Calculated properties

CeScH2Br4 (space group P-6m2, no. 187) / r²SCAN+rVV10 / computed direct band gap 0.79 eV
CaV2O6 (calcium metavanadate) (space group C2/m, no. 12), r2SCAN-optimized structure / G0W0 from r²SCAN / computed direct band gap 4.97 eV
AgIn3As2S2 (space group P-4m2) / GW (G0W0 from HSE06) / computed direct band gap 0.97 eV / computed band-gap energy (incl. SOC) 0.94 eV / computed lowest direct bandgap including spin-orbit interaction 0.94 eV
MnAlSi (space group I4mm) / GW (G0W0 from r²SCAN) / computed direct band gap 1.07 eV
AgInS2 (silver indium disulfide) (space group R-3m, no. 166) / GW (G0W0 from r²SCAN) / computed direct band gap 0.93 eV / spectral weight of the quasiparticle peak at the VBM 0.76 / Z(CBM) 0.79 / computed band-gap energy (incl. SOC) 0.93 eV / computed lowest direct bandgap including spin-orbit interaction 0.93 eV [experiment: AgInS2 (chalcopyrite, I-42d): band gap = 1.9 eV (direct, at unspecified low temperature, electroreflectance); AgInS2 (phase not stated): band gap = 1.9 eV]
barite-type barium chromate(VI), r2SCAN-optimized structure / G0W0 from PBE / computed direct band gap 5.08 eV [experiment: band gap = 2.63 eV (powder, UV-visible diffuse reflectance)]
Sr4AsSe2 (space group Cmcm) / r²SCAN+rVV10 / computed direct band gap 0.42 eV
Ag2GeTe2Se (space group Cmc21) / GW (G0W0 from HSE06) / computed direct band gap 0.98 eV
MnRhSbO6 (space group C2/c) / HSE / computed direct band gap 0.92 eV
Ag2SnTeSe2 (space group Cmc21, no. 36) / GW (G0W0 from HSE06) / computed direct band gap 1.07 eV / computed band-gap energy (incl. SOC) 0.97 eV / computed lowest direct bandgap including spin-orbit interaction 0.97 eV
BiSbTeSe2 (space group R3m) / PBE0 / computed direct band gap 1.54 eV [experiment: BiSbTeSe2 (tetradymite solid solution, R-3m): band gap = 0.3 eV (77 K, scanning tunneling spectroscopy)]
KLiBiF6 (space group P-31c, no. 163) / HSE / computed direct band gap 1.58 eV / computed band-gap energy (incl. SOC) 1.47 eV